orthorhombic B4 Sc1 Ta1 in Pmmm, #47, on the lattice of ScVB4 | DFT (PBE) | density of states within about 0.2 eV of the Fermi level: 0.107 states/eV per atom
tetragonal C2 Cd1 In1 La6 in P4/mmm, #123, +2.4% biaxial strain in the (110) plane | LAK | density of states within about 0.2 eV of the Fermi level: 0.792 states/eV per atom
cubic F1 In1 in Pm-3m, #221 | WC | density of states within about 0.2 eV of the Fermi level: 0.049 states/eV per atom
rhombohedral ordered GaAs₀.₅Sb₀.₅ in R3m, #160, on the lattice of Ga2PSb | DFT (PBEsol) | density of states within about 0.2 eV of the Fermi level: 0.025 states/eV per atom
hexagonal C3 Mo2 W1 in P-6m2, #187, at 9 GPa | DFT (PBEsol) | density of states within about 0.2 eV of the Fermi level: 0.186 states/eV per atom
orthorhombic Bi1 Cu1 H4 in Cmmm, #65, at 1 GPa | r2SCAN+D3(BJ)-ATM | density of states within about 0.2 eV of the Fermi level: 0.179 states/eV per atom
tetragonal Pt3 W1 in I4/mmm, #139 | DFT (PBEsol) | density of states within about 0.2 eV of the Fermi level: 0.718 states/eV per atom | mean Fermi velocity: 4.118 10⁵ m/s
hexagonal S4 Ta1 W1 in P-6m2, #187, +3% biaxial strain in the (0001) plane | r2SCAN+rVV10 | density of states within about 0.2 eV of the Fermi level: 0.393 states/eV per atom
orthorhombic Au1 Cu1 Sn8 in C222, #21 | PW91 (remark: doubtful) | density of states within about 0.2 eV of the Fermi level: 0.488 states/eV per atom
TaMoSSe3 in P3m1 | PBE+D3(BJ) | density of states within about 0.2 eV of the Fermi level: 0.443 states/eV per atom
tetragonal Al1 V1 Zn2 in P4/mmm, #123 | DFT (PBE) | density of states within about 0.2 eV of the Fermi level: 0.349 states/eV per atom | mean Fermi velocity: 4.305 10⁵ m/s
NiHI in P63/mmc | DFT-LDA (remark: doubtful) | density of states within about 0.2 eV of the Fermi level: 0.404 states/eV per atom
TaW3CN3 in P3m1 | WC | density of states within about 0.2 eV of the Fermi level: 0.378 states/eV per atom
LaCu4Ni in Cmmm, -1% biaxial strain in the (001) plane | revPBE | density of states within about 0.2 eV of the Fermi level: 0.534 states/eV per atom
rhombohedral Na2 Nb2 O3 Te3 in R3m, #160 | r2SCAN+D3(BJ) (remark: doubtful) | density of states within about 0.2 eV of the Fermi level: 0.357 states/eV per atom
monoclinic ordered Si₀.₅Ge₀.₁₂₅Sn₀.₃₇₅ in P2, #3 | TPSS | density of states within about 0.2 eV of the Fermi level: 0.029 states/eV per atom
orthorhombic Al4 Co1 Ir1 in Cmmm, #65, +0.75% uniaxial strain along [100] | DFT (PBE) | density of states within about 0.2 eV of the Fermi level: 0.418 states/eV per atom
tetragonal Ag1 Cu1 In4 in I422, #97, +3% uniaxial strain along [001] | vdW-DF-C09 | density of states within about 0.2 eV of the Fermi level: 0.393 states/eV per atom | energy relative to the unstrained cell: 2.175 meV/atom | uniaxial stress, positive in tension: 0.931 GPa
MoRu in P-6m2, +1.2% biaxial strain in the (0001) plane | r2SCAN+SOC | density of states within about 0.2 eV of the Fermi level: 0.916 states/eV per atom | mean Fermi velocity: 4.895 10⁵ m/s | energy relative to the unstrained cell: 7.401 meV/atom | mean in-plane stress, positive in tension: 6.822 GPa
rhombohedral Al1 Cr2 Nb1 Se6 in R3, #146, +1.5% biaxial strain in the (0001) plane, other dimensions held | DFT (PBEsol) | density of states within about 0.2 eV of the Fermi level: 0.326 states/eV per atom | spin polarisation near the Fermi level: -50.13 % | largest spin moment on one atom: 2.718 μB | energy relative to the unstrained cell: 4.691 meV/atom | mean in-plane stress, positive in tension: 2.532 GPa
trigonal ordered Sn₀.₃₇₅Si₀.₆₂₅ in P3m1, #156 | DFT-LDA | density of states within about 0.2 eV of the Fermi level: 0.074 states/eV per atom
hexagonal Ag1 Al2 Ti1 in P-6m2, #187, on the lattice of AgCuAl2 | r2SCAN meta-GGA | density of states within about 0.2 eV of the Fermi level: 0.464 states/eV per atom | mean Fermi velocity: 4.212 10⁵ m/s
orthorhombic Nb1 O4 Ru1 in Cmmm, #65, at 15 GPa | BLYP | density of states within about 0.2 eV of the Fermi level: 0.618 states/eV per atom
cubic Nb1 O3 Sr1 in Pm-3m, #221, on the lattice of SrTiO3 | SCAN (remark: doubtful) | density of states within about 0.2 eV of the Fermi level: 0.206 states/eV per atom
trigonal Mo1 N2 Nb1 in P-3m1, #164, +2% biaxial strain in the (10-10) plane, other dimensions held | LAK | density of states within about 0.2 eV of the Fermi level: 0.399 states/eV per atom | mean Fermi velocity: 5.892 10⁵ m/s
tetragonal K1 Ni2 Se2 in I4/mmm, #139, +2% biaxial strain in the (001) plane | r2SCAN meta-GGA | density of states within about 0.2 eV of the Fermi level: 1.104 states/eV per atom | energy relative to the unstrained cell: 3.315 meV/atom | mean in-plane stress, positive in tension: 1.177 GPa
rhombohedral As2 Mg1 Sn1 in R3m, #160, -4.5% uniaxial strain along [0001], other dimensions held | DFT (PBE) (remark: doubtful) | density of states within about 0.2 eV of the Fermi level: 0.043 states/eV per atom
rhombohedral ordered Hf₀.₂Ti₀.₈N in R-3m, #166, -1% biaxial strain in the (0001) plane | DFT (PBEsol) | density of states within about 0.2 eV of the Fermi level: 0.415 states/eV per atom | energy relative to the unstrained cell: 3.327 meV/atom | mean in-plane stress, positive in tension: -5.377 GPa
Ni3Cu3InBi in Pm, +0.5% biaxial strain in the (001) plane | DFT-LDA | density of states within about 0.2 eV of the Fermi level: 0.528 states/eV per atom | energy relative to the unstrained cell: 0.396 meV/atom | mean in-plane stress, positive in tension: 0.976 GPa
Ba2FeWO6 in Fm-3m | LAK | density of states within about 0.2 eV of the Fermi level: 0.191 states/eV per atom | spin polarisation near the Fermi level: -100 % | largest spin moment on one atom: 3.878 μB; vs lab value: Ba2FeWO6 (I4/m): ordered moment 3.49 μB (for Fe, 10 K, neutron powder diffraction)
HfNbCN in P4/mmm | rev-vdW-DF2 | density of states within about 0.2 eV of the Fermi level: 0.367 states/eV per atom | mean Fermi velocity: 7.680 10⁵ m/s
trigonal C4 Hf3 Nb3 in P3m1, #156 | DFT (PBEsol) | density of states within about 0.2 eV of the Fermi level: 0.587 states/eV per atom